Q: What does DFT-PBEsol give for Nb2PtCu (C2/m)?
A: The average volume per atom is 15.2 Å³ per atom.

Task: estimate the hybrid DFT (HSE06) result for SrCaNi₂C₂ (Fmmm).
Answer: average volume per atom 16.8 Å³ per atom

Task: estimate the DFT-PBEsol result for LaBiAl₂O₆ (Imm2) (uniaxially strained by +3% along [100]).
Answer: average volume per atom 11.0 Å³ per atom

Task: estimate the rVV10 result for ScBrI₂ (C2/m) (at 3 gigapascals).
Answer: average volume per atom 31.6 Å³ per atom

Q: What does HSE12s give for TaOs₂In (Fm3̄m)?
A: The average volume per atom is 15.9 Å³ per atom.

In the lab, BaSb2O6 (P-31m) shows a volume of 15.59 Å³/atom (294 K, diffraction).
Q: What does DFT-PBEsol give for barium antimonate (P4/mmm)?
A: The average volume per atom is 14.2 Å³ per atom.

Task: estimate the DFT (r2SCAN) result for Cs2NaAlH6 (Fm-3m).
Answer: average volume per atom 15.9 Å³ per atom

Task: estimate the DFT-PBEsol result for AgInAt₄ (I4̄).
Answer: average volume per atom 42.4 Å³ per atom

When unstrained CaF2 (Fm-3m) is measured, the volume is 13.59 Å³/atom (298 K, diffraction).
Q: What does PET-OMat-S (machine-learned potential) give for CaF2 (Fm-3m) (+1% biaxial strain in the (110) plane)?
A: The average volume per atom is 14.2 Å³ per atom.

Q: What does DFT (r2SCAN) give for Hf₂ZrTa₃Cr₆ (Cmmm)?
A: The average volume per atom is 16.1 Å³ per atom.

Task: estimate the SCAN result for BaZrN2 (P4/nmm).
Answer: average volume per atom 18.2 Å³ per atom

Q: What does PET-OMat-S (machine-learned potential) give for BaPdAs (P-6m2)?
A: The average volume per atom is 26.9 Å³ per atom.

Task: estimate the PET-MAD-S 1.6 (machine-learned potential) result for CaZn3Se4 (P-43m).
Answer: average volume per atom 25.6 Å³ per atom

Q: What does DFT (LDA) give for ZrAlSe (P4/nmm)?
A: The average volume per atom is 18.8 Å³ per atom.

In experiments on SiO2 (P3221), the volume is 12.56 Å³/atom (diffraction).
Q: What does non-SCC DFTB (tight binding) give for β-cristobalite silica (I4̄2d)?
A: The average volume per atom is 14.1 Å³ per atom.

Task: estimate the rVV10 result for Tl3Ga3SeS2Te3 (P1) (at 1 GPa).
Answer: average volume per atom 27.9 Å³ per atom